Formula & Space group & Functional & Mean atomic volume [Å³/atom] & experiment \\
\hline
PbFeO3 & Pm-3m & PBEsol & 11 & - \\
villiaumite (NaF) & - & PBEsol & 13 & volume = 12.49 Å³/atom (341 K, diffraction) \\